Calculated properties

compound	symmetry	system	theory	result	experiment
Al3 Ni1 W2	R$\bar{3}$m	-4.5% uniaxial deformation along [0001]	HSE06	average volume per atom 13.2 A^3/atom	-
coesite (SiO2)	C2/c	+2.4% biaxial strain in the (100) plane	non-SCC DFTB (tight binding)	average volume per atom 11.3 A^3/atom	unstrained SiO2 (C2/c): volume = 11.38 Å³/atom (diffraction)
Al5 In1 P3 Sb3	P3m1	-	vdW-DF-cx	formation energy per atom -0.24 eV/atom	-
Hf1 N4 W4 Zr3	I4mm	-	PBEsol	formation energy per atom -1.21 eV/atom	-
Ag8 Au2 In1 Sb1	C2/m	-	r2SCAN	average volume per atom 18.3 A^3/atom	-
KLiS	P63/mmc	-	r2SCAN	formation energy per atom -1.39 eV/atom	-
Te2 Ti1	Fd$\bar{3}$m	-	vdW-DF2	average volume per atom 31.5 A^3/atom	Te2 Ti1 (P-3m1): volume = 26.76 Å³/atom (diffraction)
rock-salt ZrN	Fm-3m	+3% biaxial strain in the (111) plane, other dimensions held	r2SCAN	calculated band gap 0.00 eV	unstrained ZrN (Fm-3m): band gap = 0 eV (a metal, no gap)